formula; symmetry; system; measured; theory; mean atomic volume [Å^3/atom]
intermetallic Co5Al; P4/mmm, No. 123; -; -; PET-OMat-S (machine-learned potential); 11.3
C6H11NSe5; P1, No. 1; under 4 GPa pressure; -; r2SCAN+D3(BJ); 10.7
GeCl3F3Si; C2/m, No. 12; under 2 GPa pressure; -; rVV10; 20.3
PdF2 (palladium fluoride); Fm-3m, No. 225; -; PdF2 (P42/mnm): volume 13.87 Å³/atom (diffraction); SCAN+rVV10; 12.0